DFT-r2SCAN run on ScAuSn (P63mc) finished: volume = 21.5 A^3/atom; vs experiment: ScAuSn (F-43m): volume = 22.04 Å³/atom (diffraction)
DFT-HSE06 run on wurtzite AlN (P63mc), -2.25% biaxial strain in the (11-20) plane, other dimensions held finished: calculated minimum direct energy gap = 5.982 eV; vs experiment: unstrained AlN (2H, P63mc): band gap = 6.2 eV (direct)
HSE03 run on Na2BaPtO4 (I-4m2) finished: lowest optical phonon frequency at Γ (imaginary shown as negative) = 12.73 cm^-1
DFT (LDA) run on In2GaAlSe4 (C2) (remark: without LO-TO splitting) finished: highest-frequency Γ mode without LO–TO splitting = 364 cm^-1